DFT results

MoWS₂Se₂ (No. 6) by MACE-MPA-0+D3(BJ) (machine-learned potential) -> mean atomic volume 18.8 Å3/atom
AlAs (Pa-3) by GGA-PBEsol -> mean atomic volume 20.9 Å3/atom [experiment: AlAs (F-43m): volume 22.67 Å³/atom (diffraction)]